Simulation summary

MnBiVO5 (space group P-1, no. 2), Mo on the vanadium site (Mo_V), 1 out of 4 | DFT (PBEsol) | calculated largest gap near EF 0.376 eV | calculated highest occupied to lowest unoccupied eigenvalue gap 0.376 eV [experiment: undoped MnBiVO5 (P-1): band gap 1.8 eV (powder, diffuse reflectance)]
ZnIn2TiO6 (space group R3, no. 146) | HSE12 | calculated largest gap near EF 4.494 eV | calculated highest occupied to lowest unoccupied eigenvalue gap 4.494 eV
Ag2CuPS4 (space group I-4), Ge substituting for P, 1 in 4 | DFT-LDA | calculated largest gap near EF 0.965 eV | calculated highest occupied to lowest unoccupied eigenvalue gap 0.000 eV
delafossite YCuO2 (space group R-3m, no. 166) | WC | calculated largest gap near EF 2.620 eV | calculated highest occupied to lowest unoccupied eigenvalue gap 2.620 eV [experiment: YCuO2 (phase not stated): optical gap 3.5 eV]
Li2MgMnF6 (space group R3, no. 146), Pt on the Li site (PtLi) (site 1 of 2), 1 out of 8 | DFT (PBEsol) (remark: doubtful) | calculated largest gap near EF 1.008 eV
orthorhombic CuGeO3, Ga on the Cu site (GaCu), 1 out of 6 | HISS (remark: not the ground state; doubtful: the moment doesn't fit the electron count, so bands are partly filled on this k-mesh) | calculated largest gap near EF 2.879 eV | calculated highest occupied to lowest unoccupied eigenvalue gap 0.000 eV | total magnetization of the cell 4.25 μB | largest single-site spin moment (m_max) 0.795 μB [experiment: undoped CuGeO3 (orthorhombic chain germanate, Pmma): band gap 3.5 eV (optical absorption)]
Rb2CaThSe4 (space group P2/m, no. 10), neutral vacant Se site (VSe) (next to 1 Ca and 2 Th), 32-atom host supercell | TASK | calculated largest gap near EF 2.454 eV | calculated highest occupied to lowest unoccupied eigenvalue gap 0.920 eV
ScGeSbTe4 (space group Cm, no. 8), Sn on the Ge site (SnGe) (site 1 of 2), 12.5% Sn doping | DFT (r2SCAN) | calculated largest gap near EF 0.324 eV | calculated highest occupied to lowest unoccupied eigenvalue gap 0.324 eV